First-principles data

La3Ir4Ga4 in I-43m by r2SCAN -> ΔH_f -0.81 eV atom⁻¹
Ba2TiSnO6 in Fm-3m by r2SCAN -> electron density-of-states effective mass 9.589 m_e, smallest principal value of the conduction-band effective mass tensor 3.56 m_e, largest principal value of the conduction-band effective mass tensor 3.56 m_e, energy separation to the next conduction band at the CBM 0.06 eV, m*_DOS,h 6.495 m_e, hole effective mass in the lightest direction 1.905 m_e
KSrBi in P4/nmm by r²SCAN+rVV10 -> magnetic moment per atom 0.00 μB/atom
CsMnI3 in P63/mmc by r²SCAN+U -> V/N 41.7 Å^3/atom; vs experiment: volume 40.42 Å³/atom (diffraction)
Tl2Ba3I8 in C2 by r2SCAN -> theoretical electronic band gap 3.60 eV
Mn3ZnN antiperovskite by r2SCAN -> theoretical density 6.62 g/cc, decomposition energy (negative if stable) -34 meV per atom, cohesive energy of the solid 3.56 eV atom⁻¹, DOS at E_F 0.37 per eV per atom
c-BN by r²SCAN+D4 -> V/N 5.8 Å^3/atom; vs experiment: volume 5.91 Å³/atom (diffraction)
AcAu in Pm-3m by r2SCAN -> magnetic moment per atom 0.00 μB/atom
KReO4 in C2/m by r2SCAN -> theoretical density 4.69 g/cc, decomposition energy (negative if stable) 30 meV per atom, cohesive energy of the solid 5.32 eV atom⁻¹; vs experiment: KReO4 (tetragonal, I41/a): density 4.68 g/cm³
BaOsO3 in Pm-3m by r2SCAN -> magnetic moment per atom 0.00 μB/atom
ScInF6 in R-3 by r2SCAN -> V/N 15.6 Å^3/atom
ZrTi2O6 in Imma by r2SCAN -> high-frequency relative permittivity 5.91, lowest optic-mode frequency ω_opt,min -36 cm^-1, maximum zone-center phonon frequency with LO-TO splitting 821 cm^-1, largest principal refractive index 2.55, largest principal Born effective charge of Zr 6.92 e